Computed values

Q: What does GW (G₀W₀@PBE) give for Cl3Sb (R-3) (at 1 GPa)?
A: The calculated smallest direct gap is 4.982 eV.

Task: estimate the HSE06 result for F2OSn2 (C2/m) (+1.6% biaxial strain in the (100) plane, other dimensions held).
Answer: calculated smallest direct gap 3.598 eV

Q: What does HSE06@PBE give for an atomically thin sheet of In6SSe4Te (+0.8% uniaxial strain in its plane, at right angles to a shortest lattice vector) (remark: doubtful)?
A: The electron affinity is 4.13 eV.

Task: estimate the MACE-MPA-0 (machine-learned potential) result for BaSr2Ti3O9 (Cmmm).
Answer: lowest optical phonon at the zone centre (negative if imaginary) -163.5 cm⁻¹

Task: estimate the WC result for Co3Fe3Si2 (R3m) (-4.5% biaxial strain in the (0001) plane).
Answer: net magnetic moment 1.25 μB/atom
As measured, unstrained Fe1.5Co1.5Si (alloy, Fm-3m) has a saturation moment per atom of 1.405 μB (1.8 K, SQUID magnetometry).

Q: What does r²SCAN give for Zr2CP (P4/mmm)?
A: The elastic constant C13 is 64.20 GPa, the elastic constant C33 is 398.6 GPa, the elastic constant C44 is 93.22 GPa, the Poisson's ratio (Hill average) is 0.221, the longitudinal speed of sound in a polycrystal is 7.514 km/s and the transverse speed of sound in a polycrystal is 4.495 km/s.

Task: estimate the MACE-MPA-0 (machine-learned potential) result for O6Si2Zr (C222).
Answer: volume 17.5 Å³/atom

Q: What does PBEsol give for GaAlN2 (R-3m)?
A: The calculated band gap is 2.30 eV.